First-principles data

## AlB2-type YB2
BEEF-vdW results
volume: 12 Å³ per atom
lab value: volume 11.98 Å³/atom (diffraction)

## Cd4MgSe2Te3 (R3m)
vdW-DF results
volume: 34 Å³ per atom